Simulation summary

Compound; Space group; measured; Theory; Result
rutile MgF2; P42/mnm; linear thermal expansion coefficient 11.1 10⁻⁶/K (polycrystal, 293 K); r2SCAN; "average linear thermal expansion coefficient at 100 K 1.8 ppm/°C; average linear thermal expansion coefficient at 200 K 7.1 ppm/°C; average linear thermal expansion coefficient at 300 K 9.8 ppm/°C; average linear thermal expansion coefficient at 400 K 11.1 ppm/°C; average linear thermal expansion coefficient at 500 K 11.8 ppm/°C; average linear thermal expansion coefficient at 700 K 12.5 ppm/°C"
SmAg2In; Fm-3m; -; r2SCAN; average linear thermal expansion coefficient at 1000 K 18.0 ppm/°C
ordered In₀.₅Ga₀.₅N; Pmc2₁, #26; -; r2SCAN; "average linear thermal expansion coefficient at 100 K 0.8 ppm/°C; average linear thermal expansion coefficient at 200 K 2.7 ppm/°C; average linear thermal expansion coefficient at 300 K 4.1 ppm/°C; average linear thermal expansion coefficient at 400 K 4.9 ppm/°C; average linear thermal expansion coefficient at 500 K 5.3 ppm/°C; average linear thermal expansion coefficient at 700 K 5.8 ppm/°C"
barium yttrium oxide (BaY₂O₄); Pnma, #62; linear thermal expansion coefficient 10.8 10⁻⁶/K (polycrystal, 88% dense, 300 to 1000 K, dilatometry); r2SCAN; "average linear thermal expansion coefficient at 100 K 5.0 ppm/°C; average linear thermal expansion coefficient at 200 K 8.3 ppm/°C; average linear thermal expansion coefficient at 300 K 9.6 ppm/°C; average linear thermal expansion coefficient at 400 K 10.2 ppm/°C; average linear thermal expansion coefficient at 500 K 10.5 ppm/°C; average linear thermal expansion coefficient at 700 K 10.7 ppm/°C"
SnO2; Pbcn; SnO2 (P42/mnm): linear thermal expansion coefficient 4 10⁻⁶/K (298 to 623 K); r2SCAN; "average linear thermal expansion coefficient at 100 K 1.0 ppm/°C; average linear thermal expansion coefficient at 200 K 2.7 ppm/°C; average linear thermal expansion coefficient at 300 K 4.0 ppm/°C; average linear thermal expansion coefficient at 400 K 4.7 ppm/°C; average linear thermal expansion coefficient at 500 K 5.2 ppm/°C; average linear thermal expansion coefficient at 700 K 5.6 ppm/°C"
Hf₃Ge₂; P4/mbm, #127; -; r2SCAN; "average linear thermal expansion coefficient at 1000 K 8.4 ppm/°C; average linear thermal expansion coefficient at 1300 K 8.4 ppm/°C"
CdIn2SnAs4; I-42m; -; r2SCAN+rVV10; "average linear thermal expansion coefficient at 1000 K 5.4 ppm/°C; average linear thermal expansion coefficient at 1300 K 5.5 ppm/°C"
Ni2In3; P-3m1; -; r2SCAN; average linear thermal expansion coefficient at 1000 K 15.1 ppm/°C
Mg3CdTe4; P-43m; -; r2SCAN+rVV10; "average linear thermal expansion coefficient at 100 K 1.0 ppm/°C; average linear thermal expansion coefficient at 200 K 4.0 ppm/°C; average linear thermal expansion coefficient at 300 K 4.8 ppm/°C; average linear thermal expansion coefficient at 400 K 5.2 ppm/°C; average linear thermal expansion coefficient at 500 K 5.3 ppm/°C; average linear thermal expansion coefficient at 700 K 5.5 ppm/°C"
WMo3; Fm-3m; -; r2SCAN; "average linear thermal expansion coefficient at 1000 K 5.2 ppm/°C; average linear thermal expansion coefficient at 1300 K 5.2 ppm/°C"
Hf₂Ge; I4/mcm, #140; -; r2SCAN; "average linear thermal expansion coefficient at 100 K 5.5 ppm/°C; average linear thermal expansion coefficient at 200 K 7.2 ppm/°C; average linear thermal expansion coefficient at 300 K 7.6 ppm/°C; average linear thermal expansion coefficient at 400 K 7.8 ppm/°C; average linear thermal expansion coefficient at 500 K 7.9 ppm/°C; average linear thermal expansion coefficient at 700 K 8.0 ppm/°C"
Fe5B3; I4/mcm; -; r2SCAN; "average linear thermal expansion coefficient at 1000 K 9.2 ppm/°C; average linear thermal expansion coefficient at 1300 K 9.2 ppm/°C"
CrB-type yttrium monosilicide; -; -; r2SCAN; "average linear thermal expansion coefficient at 1000 K 10.5 ppm/°C; average linear thermal expansion coefficient at 1300 K 10.6 ppm/°C"
calcite-type ScBO3; R-3c; -; r2SCAN; "average linear thermal expansion coefficient at 1000 K 7.1 ppm/°C; average linear thermal expansion coefficient at 1300 K 7.2 ppm/°C"
Pd4Se; P-421c; -; r2SCAN; average linear thermal expansion coefficient at 1000 K 15.4 ppm/°C
chalcopyrite MgSiAs2; I-42d; -; r2SCAN; "average linear thermal expansion coefficient at 1000 K 6.1 ppm/°C; average linear thermal expansion coefficient at 1300 K 6.1 ppm/°C"